Simulation summary

With PBE+U, we obtain for PtCoO2 delafossite a density of states within about 0.2 eV of the Fermi level of 0.121 states/eV per atom.
Calculations on Mo2SSe2Te [P3m1, trigonal] with PBE0 yield a computed band gap of 1.56 eV.
Calculations on Ca4PdO6 [R-3c, rhombohedral] (biaxial ε_∥ = -2.4%, (0001) plane) with HSE06@PBE yield a computed smallest direct gap of 3.566 eV.
With DFT-PBE, we obtain for Hf2TiN3 [C2/m] (+3.6% uniaxial strain along [001]) a lattice constant a of 13.71 Å, a lattice constant b of 3.124 Å, a lattice constant c of 6.518 Å, a density of 10.94 g/cm³, a mean distance to the nearest neighbour of 2.191 Å and a shortest distance from Hf to its first shell of neighbours of 2.183 Å.
With rev-vdW-DF2, we obtain for Nb5N6 [P63/mcm, hexagonal] (remark: doubtful: it includes the strain energy of another functional's geometry) an energy of formation of -1.26 eV per atom.
Calculations on IrCu6Al [R-3m, rhombohedral] (biaxial ε_∥ = -3%, (0001) plane) with MACE-MPA-0 (machine-learned potential) yield an energy relative to the unstrained cell of 22.70 meV/atom and a mean in-plane stress, positive in tension of -9.906 GPa.
With PET-OMat-S (machine-learned potential), we obtain for InY4AlN6 [P3m1] a volume of 16.7 Å³ per atom.
Calculations on VWO5 [Pmn21] (+2.4% biaxial strain in the (001) plane) with DFT-r2SCAN yield a largest spin moment on one atom of 0.950 μB, an energy relative to the unstrained cell of 10.00 meV/atom and a mean in-plane stress, positive in tension of 5.180 GPa.
When unstrained Si3N4 (c (cubic), Fd-3m) is measured, the band gap is 4.8 eV. With HSE06@PBE, we obtain for γ-silicon nitride [Fd-3m, cubic] ((001) plane strained biaxially by +1.6%, remaining dimensions unchanged) a computed smallest direct gap of 4.481 eV.
With HSE06@PBE, we obtain for Mg2SnSiN4 [I-4] (+3% biaxial strain in the (100) plane) a computed band gap of 3.15 eV.
Calculations on AgIn2 [R3m, rhombohedral] with SCAN yield a density of states within about 0.2 eV of the Fermi level of 0.366 states/eV per atom.
With DFT (LDA), we obtain for MgZnO2 [Pm, monoclinic] an energy of formation of -2.35 eV per atom.
With DFT-PBEsol, we obtain for Hf3P4 [I-43d, cubic] a density of states within about 0.4 eV of the Fermi level of 0.188 states/eV per atom.
In experiments on ReSTe (F-43m), the volume is 21.11 Å³/atom (296 K, diffraction). With PBE+D3(BJ), we obtain for ReSTe [R3m, rhombohedral] a volume of 19.4 Å³ per atom.
With DFT-PBE, we obtain for YScAl2O6 [P21/c, monoclinic] (remark: without LO-TO splitting) a top optical phonon of 807 cm⁻¹.
With DFT-r2SCAN, we obtain for KScPb2O6 [Amm2] a density of 6.460 g/cm³, a mean distance to the nearest neighbour of 2.169 Å, a lattice constant a of 8.437 Å, a lattice constant b of 5.889 Å, a lattice constant c of 6.151 Å and a mean distance from the Pb site to its 6 nearest neighbours of 2.165 Å.
With PBE+U, we obtain for Fe2NiF6 [P42/mnm, tetragonal] an energy of formation of -2.52 eV per atom.
With PET-OMat-S (machine-learned potential), we obtain for Ba2La2MnO6 [I4/mmm, tetragonal] a bulk modulus of 76 GPa.
Calculations on C14 TaCo2 [P63/mmc, hexagonal] (in the ferromagnetic phase) with DFT-PBE yield a net moment of 0.24 μB per atom.
Calculations on Pr2SnAu2 [P4/mbm, tetragonal] with PET-OMat-S (machine-learned potential) yield a volume of 26.3 Å³ per atom.
Calculations on Pb2SrIrO6 [Fm-3m, cubic] with DFT (LDA) yield a volume of 14.5 Å³ per atom.
With DFT-PBEsol, we obtain for WTa2 [I4/mmm, tetragonal] a computed band gap of 0.00 eV.
Calculations on Nowotny–Juza lithium zinc phosphide (+1.5% [110] uniaxial strain) with WC yield a hole mass (harmonic mean over directions) of 0.219 m_e.
With DFT (LDA), we obtain for cubic tetranickel nitride a volume of 9.6 Å³ per atom.
Calculations on In2PAs [Cm] (+0.8% biaxial strain in the (001) plane) with DFT-PBEsol yield a volume of 27.1 Å³ per atom.
With EAM (force field), we obtain for CoPtNi2 [P2/m, monoclinic] a lowest optical phonon at the zone centre (negative if imaginary) of 98.44 cm⁻¹.
With DFT-PBEsol, we obtain for a sheet of gallium(II) selenide (GaSe) (uniaxial strain of +1.5% parallel to the shortest primitive vector, no Poisson relaxation) an electron affinity of 3.92 eV.
Calculations on silver gallium oxide (AgGaO2) [I-42d, tetragonal] with DFT-PBEsol yield a lattice constant a of 5.056 Å, a lattice constant c of 8.379 Å, a density of 6.498 g/cm³, a mean distance to the nearest neighbour of 1.974 Å and a shortest distance from Ag to another atom of 2.345 Å.
Calculations on Fe5Rh4Cu [P4/m, tetragonal] with MACE-MPA-0 (machine-learned potential) yield an elastic constant C44 of 109.0 GPa, a Poisson's ratio (Hill average) of 0.382, a longitudinal speed of sound in a polycrystal of 5.171 km/s, a transverse speed of sound in a polycrystal of 2.258 km/s and an elastic Debye temperature of 319.1 K.
With Tersoff (force field), we obtain for Ge9Si [R3m] (-1% uniaxial strain along [11-20]) a volume of 22.2 Å³ per atom.
When B (phase not stated) is measured, the band gap is 1.55 eV (298 K). Calculations on α-rhombohedral boron with HSE06@PBE yield a computed band gap of 2.07 eV.
Calculations on a sheet of WTe2 with DFT (LDA) yield a computed band gap of 0.00 eV.